Simulation summary

PBEsol+D3(BJ) run on ordered K2RbAu2Br0.5Cl0.5 (No. 119) (remark: doubtful) finished: mean electronic relative permittivity = 5.002, long-wavelength refractive index (mean over directions) = 2.237
DFT-r2SCAN run on germanium (Ge), at 1 gigapascals finished: lattice constant a = 5.649 Å, density = 5.352 g/cm³, mean distance to the nearest neighbour = 2.446 Å, shortest distance from Ge to its first shell of neighbours = 2.446 Å, longest distance from Ge to its first shell of neighbours = 2.446 Å, change in volume = -1.345 %; vs expt.: Ge (cubic, Fd-3m) at ambient pressure: a = 5.646 Å; Ge (α, Fd-3m) at ambient pressure: density = 5.32 g/cm³
DFT-r2SCAN run on TiRh2Al3 (Pm) finished: formation energy = -0.70 eV per atom
GLLB-SC run on Al2GaN3 (No. 186) finished: computed band gap = 5.08 eV; vs expt.: Al2GaN3 (alloy, P63mc): band gap = 4.87 eV (film, optical transmittance and reflectance)
PET-MAD-S 1.6 (machine-learned potential) run on PbSi3Ge4 (R3m) finished: elastic constant C44 = 32.32 GPa, Poisson's ratio (Hill average) = 0.266, longitudinal speed of sound in a polycrystal = 4.722 km/s, transverse speed of sound in a polycrystal = 2.666 km/s, elastic Debye temperature = 307.1 K
mTASK run on AgCd2GaS4 (No. 121) finished: electron effective mass = 0.22 electron masses
PET-OMat-S (machine-learned potential) run on BiMgRb (No. 129) finished: bulk modulus = 18 GPa
DFT-HSE06 run on δ′-dititanium nitride (No. 141), under biaxial strain of +2% in the (001) plane, other dimensions fixed finished: lowest optical phonon at the zone centre (negative if imaginary) = 220.1 cm⁻¹
MACE-MPA-0 (machine-learned potential) run on Zn4SSeTe2 (P3m1) (remark: without LO-TO splitting) finished: highest zone-center phonon = 279 cm⁻¹
DFT (LDA) run on BrCl2K (No. 166), under +3% shear between [1-100] and [0001] finished: computed band gap = 2.07 eV
DFT-PBEsol run on CGe8Si3 (P3m1) (remark: without LO-TO splitting) finished: highest zone-center phonon = 615 cm⁻¹
PET-OMat-S (machine-learned potential) run on Co3Mn4Pd (No. 229), lattice fixed to that of Co3NiMn4 finished: lowest optical phonon at the zone centre (negative if imaginary) = 113.8 cm⁻¹